DFT results

formula, symmetry, system, method, remark, result, measured
Ba₂AgAuIn, Imm2, under uniaxial strain of +2.4% in the [010] direction, r²SCAN, -, unit cell dimension a 4.798 angstrom; b-axis lattice constant 10.16 angstrom; cell length c 6.437 angstrom; density ρ 7.345 g/cm³; mean NN distance 3.154 angstrom; average transverse strain -0.744 %, -
Cd3Zn2Se4Te, Imm2, -, r²SCAN, -, unit cell dimension a 4.243 angstrom; b-axis lattice constant 21.56 angstrom; cell length c 5.965 angstrom; density ρ 5.547 g/cm³; mean NN distance 2.552 angstrom, -
Sc4GeSe3, P2/c, -, r²SCAN, -, unit cell dimension a 6.739 angstrom; b-axis lattice constant 7.773 angstrom; cell length c 6.711 angstrom; density ρ 4.904 g/cm³; mean NN distance 2.685 angstrom; angle β between the conventional lattice vectors a and c 109.5 degrees, -
C₁₁H₆ClO₃P, P-1, at p = 1.5 GPa, r2SCAN+D3(BJ), -, unit cell dimension a 6.652 angstrom; b-axis lattice constant 8.129 angstrom; cell length c 9.720 angstrom; density ρ 1.884 g/cm³; mean NN distance 1.247 angstrom; smallest first-neighbour distance of oxygen 1.201 angstrom, -
Pb₂AlNbO₆, Fm-3m, -, HSE06, -, unit cell dimension a 7.827 angstrom; density ρ 8.732 g/cm³; mean NN distance 2.103 angstrom; smallest first-neighbour distance of aluminum 1.931 angstrom; distance from Al to its farthest first-shell neighbor 1.931 angstrom, -
MgZrPd₂, Cmmm, -, r²SCAN, -, unit cell dimension a 6.669 angstrom; b-axis lattice constant 13.56 angstrom; cell length c 3.056 angstrom; density ρ 7.894 g/cm³; mean NN distance 2.813 angstrom; smallest first-neighbour distance of zirconium 2.834 angstrom, -
BiAs₇O₁₂, P1, -, rev-vdW-DF2, -, unit cell dimension a 5.469 angstrom; b-axis lattice constant 6.867 angstrom; cell length c 8.061 angstrom; density ρ 5.077 g/cm³; mean NN distance 1.840 angstrom, -
wurtzite-derived Zn₂PN₃, -, under uniaxial strain of +1.2% in the [100] direction, HSE06, -, unit cell dimension a 9.474 angstrom; b-axis lattice constant 5.443 angstrom; cell length c 4.910 angstrom; density ρ 5.345 g/cm³; mean NN distance 1.758 angstrom; smallest first-neighbour distance of phosphorus 1.610 angstrom, "Zn2PN3 (Cmc21): a = 9.418, b = 5.44, c = 4.948 Å (powder X-ray diffraction, on the paper's own axes)"
H₄NiO₂I₂, Pmna, at p = 2.5 GPa, r2SCAN+rVV10, -, "unit cell dimension a 8.496 angstrom; b-axis lattice constant 3.881 angstrom; cell length c 7.729 angstrom; density ρ 4.542 g/cm³; mean NN distance 1.437 angstrom; ⟨d_NN⟩ (Ni site, 2-fold coordination) 1.992 angstrom", -
laitakarite (Bi4Se3), R-3m, -1.2% uniaxial strain along [0001], r2SCAN+D3(BJ), -, unit cell dimension a 4.281 angstrom; cell length c 40.30 angstrom; density ρ 8.357 g/cm³; mean NN distance 2.946 angstrom; smallest first-neighbour distance of bismuth 2.885 angstrom; distance from Bi to its farthest first-shell neighbor 3.082 angstrom, "unstrained Bi4Se3 (R-3m): a = 4.27, c = 39.9 Å (single crystal)"
Mo₃VSe₃Te₅, P3m1, at p = 3 GPa, r2SCAN+rVV10, -, unit cell dimension a 3.426 angstrom; cell length c 26.39 angstrom; density ρ 7.513 g/cm³; mean NN distance 2.607 angstrom; smallest first-neighbour distance of selenium 2.473 angstrom; distance from Se to its farthest first-shell neighbor 2.542 angstrom, -
FeMnPt₃Ni, P4mm, at p = 4 GPa, PBEsol, not the ground state, unit cell dimension a 2.674 angstrom; cell length c 10.91 angstrom; density ρ 16.07 g/cm³; mean NN distance 2.616 angstrom; smallest first-neighbour distance of iron 2.617 angstrom; distance from Fe to its farthest first-shell neighbor 2.674 angstrom, -
Hf4TeSe3, C2, -, r²SCAN, -, unit cell dimension a 5.102 angstrom; b-axis lattice constant 12.50 angstrom; cell length c 5.101 angstrom; density ρ 11.01 g/cm³; mean NN distance 2.725 angstrom; angle β between the conventional lattice vectors a and c 90.25 degrees, -
Ba₂Ag₄In₃Ga, P-4m2, under uniaxial strain of -0.5% in the [110] direction, r²SCAN, -, unit cell dimension a 4.794 angstrom; cell length c 11.41 angstrom; density ρ 7.093 g/cm³; mean NN distance 2.963 angstrom; smallest first-neighbour distance of barium 3.646 angstrom; distance from Ba to its farthest first-shell neighbor 3.762 angstrom, -
Li₂HgSnS₂Te₂, Fmm2, -, r²SCAN, -, unit cell dimension a 8.377 angstrom; b-axis lattice constant 8.821 angstrom; cell length c 11.93 angstrom; density ρ 4.918 g/cm³; mean NN distance 2.544 angstrom, -
V₅Rh₆Ni, Immm, under uniaxial strain of -2% in the [100] direction, r²SCAN, -, unit cell dimension a 3.779 angstrom; b-axis lattice constant 7.207 angstrom; cell length c 11.55 angstrom; density ρ 9.831 g/cm³; mean NN distance 2.577 angstrom; smallest first-neighbour distance of nickel 2.571 angstrom, -
Ti₃V₂Mn₃, Immm, -, r²SCAN, -, unit cell dimension a 2.959 angstrom; b-axis lattice constant 4.282 angstrom; cell length c 16.71 angstrom; density ρ 6.433 g/cm³; mean NN distance 2.431 angstrom, -
RhSn, Pnma, -, r²SCAN, -, unit cell dimension a 5.833 angstrom; b-axis lattice constant 3.905 angstrom; cell length c 6.607 angstrom; density ρ 9.782 g/cm³; mean NN distance 2.659 angstrom; smallest first-neighbour distance of rhodium 2.659 angstrom, -
Ti2WCo3AlGe2, Pm, -, PBEsol, -, unit cell dimension a 6.058 angstrom; b-axis lattice constant 3.696 angstrom; cell length c 6.080 angstrom; density ρ 8.743 g/cm³; mean NN distance 2.427 angstrom; angle β between the conventional lattice vectors a and c 118.7 degrees, -
MnAu₅, Cmmm, -, r²SCAN, -, unit cell dimension a 4.093 angstrom; b-axis lattice constant 12.41 angstrom; cell length c 4.065 angstrom; density ρ 16.72 g/cm³; mean NN distance 2.865 angstrom, -
InSb₄Te₇, P-3m1, +1.6% (0001) biaxial strain, r2SCAN+D3(BJ), -, unit cell dimension a 4.356 angstrom; cell length c 23.69 angstrom; density ρ 6.378 g/cm³; mean NN distance 3.048 angstrom; smallest first-neighbour distance of tellurium 3.016 angstrom; distance from Te to its farthest first-shell neighbor 3.185 angstrom, -
Ni₅Cu₇, P3m1, +1.2% (0001) biaxial strain, PBEsol, -, unit cell dimension a 2.513 angstrom; cell length c 24.32 angstrom; density ρ 9.219 g/cm³; mean NN distance 2.474 angstrom; smallest first-neighbour distance of nickel 2.433 angstrom; distance from Ni to its farthest first-shell neighbor 2.513 angstrom, -
Ba₃Hf₂Se₇, I4/mmm, -, HSE06, -, unit cell dimension a 5.181 angstrom; cell length c 26.59 angstrom; density ρ 6.150 g/cm³; mean NN distance 2.793 angstrom, -
Ti₈CdCu₃, C2/m, under uniaxial strain of +2.4% in the [001] direction, r²SCAN, -, unit cell dimension a 8.288 angstrom; b-axis lattice constant 8.253 angstrom; cell length c 6.021 angstrom; density ρ 5.901 g/cm³; mean NN distance 2.751 angstrom; smallest first-neighbour distance of titanium 2.729 angstrom, -